Simulation summary

We ran HSE06 on a (010) slab of chalcostibite copper antimony disulfide in Pnma (9.6 Å film) and found that its calculated smallest direct gap is 1.863 eV. When bulk CuSbS2 (Pnma) is measured, the smallest direct gap is 1.6 eV (300 K, optical absorption).

When Pt(Cu) in L12-ordered Au3Cu (1 in 8) is calculated with revPBE, the density of states within about 0.4 eV of the Fermi level is 0.295 states/eV per atom.

We ran PBEsol on tetragonal LiAgCl2 in P4/mmm and found that its density is 4.050 g/cm³, its mean distance to the nearest neighbour is 2.669 Å, its mean distance from Li to its 6 nearest neighbours is 2.670 Å and its mean distance from Ag to its 6 nearest neighbours is 2.670 Å.

We ran PBEsol on a (010) slab of orthorhombic TiCrH in Amm2 (4.8 Å film) (remark: doubtful: it includes the strain energy of another functional's geometry) and found that its surface energy is 2.36 J/m2.

We ran WC on the (11-20) surface of rhombohedral Bi in R-3m (6.9 Å film) and found that its ionization energy is 4.47 eV.

We ran r2SCAN on tetragonal YScN2 in P4/mmm and found that its hole mass (harmonic mean over directions) is 0.360 m_e.

When Fe4Te3S5 in R3 is calculated with r2SCAN (remark: doubtful: it includes the strain energy of another functional's geometry), the energy of formation is -0.24 eV/atom.

We ran PBE on rhombohedral GaF3 (gallium fluoride) in R-3c and found that its mean electronic relative permittivity is 2.307, its long-wavelength refractive index (mean over directions) is 1.519 and its birefringence (extraordinary less ordinary index) is 0.009. Experiment gives it a refractive index of 1.438 (at 589 nm).

When a (001) slab of niningerite (magnesium sulfide) (7.8 Å film) is calculated with WC, the ionization energy is 5.57 eV.

We ran PBEsol on cubic Cs4Sn3PbBr12 in Im-3m (remark: doubtful: the cell and its end members may not have kept one structure) and found that its energy of mixing from CsPbBr3 and CsSnBr3 in the Pm-3m structure is 0.874 meV/atom.

We ran PBEsol on a (001) slab of face-centered cubic aluminum (22.1 Å film) and found that its surface energy is 1.15 J/m2. Experiment gives Al (Fm-3m) a mean surface energy of 0.98 J/m² (solid-vapor surface).

We ran rSCAN on trigonal NiAuSn2 in P-3m1 and found that its density of states within about 0.2 eV of the Fermi level is 0.445 states/eV per atom and its mean Fermi velocity is 7.513 10⁵ m/s.

When neutral V(Si) (next to 1 Ge, 1 Mo, 4 Si and 4 W) in tetragonal WMoGeSi3 in P4mm (24-atom cell) is calculated with PBE, the density of states within about 0.4 eV of the Fermi level is 0.335 states/eV per atom.

We ran PBE on the (110) surface of HfTiN2 in P4/mmm (4.4 Å film) and found that its density of states within about 0.2 eV of the Fermi level is 0.558 states/eV per atom.

When monoclinic SiC (silicon carbide) in Cm is calculated with PET-MAD-S 1.6 (machine-learned potential), the volume is 10.5 Å³/atom. As measured, SiC (24-layer polytype, R3m) has a volume of 10.37 Å³/atom (diffraction).

When ε-InSe in P-6m2 is calculated with LDA, the calculated gap between filled and empty levels is 0.100 eV.

When a (110) film of LiI (about 10 Å thick) is calculated with r2SCAN+D3(BJ), the ionization energy is 5.93 eV.

When monoclinic Ga3Al2PSb2As2 in Cm is calculated with r2SCAN (remark: doubtful: it includes the strain energy of another functional's geometry), the energy of formation is -0.39 eV/atom.

When monoclinic Zn5S3Se2 in C2 is calculated with Stillinger-Weber (force field), the volume is 21.2 Å³/atom.

We ran MEAM (force field) on the (001) surface of CoNi in Pmmn (8.5 Å film) and found that its surface energy is 2.39 J/m2.

When a 2D sheet of Hf3ZrS8 is calculated with r2SCAN, the ionization energy is 6.75 eV.

We ran PBEsol on the (010) surface of rammelsbergite (NiAs2) in Pnnm (8.6 Å film) and found that its work function is 4.94 eV.

We ran PBE on a neutral C vacancy (next to 3 Nb and 3 Ta) in TaNbC in P2/m (24-atom cell) and found that its density of states within about 0.4 eV of the Fermi level is 0.528 states/eV per atom.

When monoclinic Ba4ZnCd3O4Se4 in Pm is calculated with HSE03, the calculated band gap is 1.29 eV.